Simulation summary

When TiVO4 [Cmmm] is calculated with LDA, the volume is 9.7 Å³ per atom.
When a neutral vacant O site (site 3 of 3) in NaLiTaNbO6 [C2] (30-atom cell) is calculated with HSE06@PBE, the calculated widest gap near the Fermi level is 3.579 eV and the calculated gap between filled and empty levels is 2.186 eV.
We ran PBE on a Bi dopant on a Sn site in CaLa2SnO6 [R-3] (1 in 4) and found that its net spin moment of the cell is 0.924 μB and its largest spin moment on one atom is 0.180 μB.
We ran PBE0@PBE on a nanosheet of ordered GaTe0.5Se0.5 (remark: doubtful) and found that its ionization potential is 5.76 eV.
When a Si dopant on a Ga site (site 3 of 3) in Ga3Al2As4Sb [Cm] (1 in 9) is calculated with PBE (remark: doubtful: it includes the strain energy of another functional's geometry), the substitution energy is 1.20 eV.
When BaCaRe2H18 [P-3m1] is calculated with PBEsol+SOC, the calculated band gap is 3.01 eV.
When BaPbH6 [R-3m] is calculated with PBE+D3(BJ) (remark: doubtful), the density of states within about 0.2 eV of the Fermi level is 0.019 states/eV per atom.
When Na3BS3 [C2/c] is calculated with r2SCAN, the volume is 20.3 Å³ per atom. As measured, it has a volume of 20.90 Å³/atom (diffraction).
When an In dopant on a Ge site (next to 6 Te) in SnGe2SeTe2 [P3m1] (1 in 8) is calculated with LDA, the calculated gap between filled and empty levels is 0.000 eV.
We ran PBEsol on Ta3CN2(010) [Amm2] (13.5 Å film) and found that its density of states within about 0.2 eV of the Fermi level is 0.363 states/eV per atom.
When a N dopant on a C site (site 1 of 5) in silicon carbide [P3m1] (1 in 20) is calculated with GFN1-xTB (tight binding), the calculated widest gap near the Fermi level is 2.071 eV and the calculated gap between filled and empty levels is 0.000 eV. In the lab, undoped SiC (phase not stated) shows a band gap of 3.2 eV.
We ran PBEsol on the (010) surface of TiNbO4 [Pnc2] (9.3 Å film) and found that its largest spin moment on one atom is 0.001 μB.